zinc-blende CdS (space group F-43m), Se substituting for S, 1 in 16
functional: DFT-PBEsol
calculated widest DOS gap near the Fermi level E_F: 0.965 eV
calculated energy gap between occupied and unoccupied states: 0.965 eV
lab value: undoped CdS (sphalerite, F-43m): band gap 2.42 eV (298 K)

ZnInAsTe (space group R3m), Bi substituting for Te, 1 in 7
functional: HSEsol
remark: doubtful: the cells may be in different spin or electronic states, so their differences needn't come from the stated change
calculated widest DOS gap near the Fermi level E_F: 0.331 eV

rhombohedral potassium metaniobate
functional: DD-RSH-CAM
calculated widest DOS gap near the Fermi level E_F: 4.499 eV
calculated energy gap between occupied and unoccupied states: 4.499 eV

AgNCO (space group R3m)
functional: mBJ
calculated widest DOS gap near the Fermi level E_F: 3.728 eV
calculated energy gap between occupied and unoccupied states: 3.728 eV

H4La2Te (space group R-3m, rhombohedral)
functional: rev-vdW-DF2+SOC
calculated widest DOS gap near the Fermi level E_F: 1.797 eV
calculated energy gap between occupied and unoccupied states: 1.797 eV

HgSe2Zn (space group Pmn21, orthorhombic)
functional: B3LYP+SOC
calculated widest DOS gap near the Fermi level E_F: 0.925 eV
calculated energy gap between occupied and unoccupied states: 0.925 eV

Pb4GeTe5 (space group C2/m), neutral Te vacancy (site 2 of 3), 30-atom cell
functional: hybrid DFT (HSE06)
calculated widest DOS gap near the Fermi level E_F: 0.488 eV
calculated energy gap between occupied and unoccupied states: 0.488 eV

Ni2SSe3, neutral Se-on-Ni antisite (SeNi) (next to 2 S and 4 Se) in a sheet, 36-atom simulation cell
functional: HISS
calculated widest DOS gap near the Fermi level E_F: 0.685 eV
calculated energy gap between occupied and unoccupied states: 0.685 eV

CaNb2O6 (space group C2/m)
functional: DFT-PBEsol
calculated widest DOS gap near the Fermi level E_F: 3.672 eV
calculated energy gap between occupied and unoccupied states: 3.672 eV

Cd3InO6Sc (space group R3m, rhombohedral), neutral Cd interstitial (Cd_i), 44-atom simulation cell
functional: optB88-vdW
calculated widest DOS gap near the Fermi level E_F: 0.265 eV
calculated energy gap between occupied and unoccupied states: 0.000 eV

InGa5P5As (space group Cm), Se substituting for P (site 5 of 5), 1 in 15
functional: hybrid DFT (HSE06)
calculated widest DOS gap near the Fermi level E_F: 0.900 eV
calculated energy gap between occupied and unoccupied states: 0.000 eV

GeN8Si4Sn (space group Pm, monoclinic), neutral Ge-on-Si antisite (GeSi) (site 1 of 4), 28-atom simulation cell
functional: HSE06@PBE
calculated widest DOS gap near the Fermi level E_F: 4.218 eV
calculated energy gap between occupied and unoccupied states: 4.218 eV

Zn4SeTe3 (space group P-43m), neutral Zn interstitial, 32-atom cell
functional: hybrid DFT (HSE06)
calculated widest DOS gap near the Fermi level E_F: 1.385 eV
calculated energy gap between occupied and unoccupied states: 0.150 eV

Zn3AsCl3 (space group Pm), P substituting for As, 1 in 4
functional: hybrid DFT (HSE06)
calculated widest DOS gap near the Fermi level E_F: 2.192 eV
calculated energy gap between occupied and unoccupied states: 2.192 eV

CsHf2Br9 (space group P2/c), Cl substituting for Br (site 1 of 5), 5.56% Cl
functional: DFT (LDA)
calculated widest DOS gap near the Fermi level E_F: 3.013 eV
calculated energy gap between occupied and unoccupied states: 3.013 eV

CrO5P, N incorporated on the P sublattice (NP) in a sheet, site fraction 1/4
functional: mBEEF
calculated widest DOS gap near the Fermi level E_F: 1.597 eV
calculated energy gap between occupied and unoccupied states: 1.597 eV

CrLa2O6 (space group C2/c, monoclinic), S incorporated on the O sublattice (SO) (site 3 of 3), site fraction 1/24
functional: DFT-PBEsol
calculated widest DOS gap near the Fermi level E_F: 1.335 eV
calculated energy gap between occupied and unoccupied states: 1.335 eV
lab value: undoped CrLa2O6 (C2/c): band gap 2.39 eV (powder, diffuse reflectance absorption edge)

HfZrO4 (hafnium zirconate) (space group I41md, tetragonal)
functional: DD-r²SCANH
calculated widest DOS gap near the Fermi level E_F: 6.688 eV
calculated energy gap between occupied and unoccupied states: 6.688 eV

α-La2O9W2, Sr incorporated on the La sublattice (SrLa) (site 2 of 2), site fraction 1/4
functional: SOGGA
calculated widest DOS gap near the Fermi level E_F: 2.547 eV
calculated energy gap between occupied and unoccupied states: 0.613 eV

CsH3Li2O3 (space group P21/m, monoclinic)
functional: GW (G0W0 from r²SCAN)
calculated widest DOS gap near the Fermi level E_F: 7.044 eV
calculated energy gap between occupied and unoccupied states: 7.044 eV

Cl6Cs2TiTl (space group R-3, rhombohedral)
functional: hybrid DFT (HSE06)
remark: doubtful
calculated widest DOS gap near the Fermi level E_F: 2.716 eV

AlIn3N8Sc4 (space group Pmm2, orthorhombic)
functional: SCAN0
calculated widest DOS gap near the Fermi level E_F: 2.470 eV
calculated energy gap between occupied and unoccupied states: 2.470 eV

BaHIS (space group P63mc, hexagonal), La incorporated on the Ba sublattice (LaBa), site fraction 1/8
functional: hybrid DFT (HSE06)
calculated widest DOS gap near the Fermi level E_F: 4.579 eV
calculated energy gap between occupied and unoccupied states: 0.000 eV

Cd4MnSe4Te (space group I-4), neutral Te-on-Se antisite, 30-atom cell
functional: hybrid DFT (HSE06)
calculated widest DOS gap near the Fermi level E_F: 1.456 eV
calculated energy gap between occupied and unoccupied states: 1.456 eV
net μ_spin per cell: 15 μ_B
maximum local spin moment: 4.558 μ_B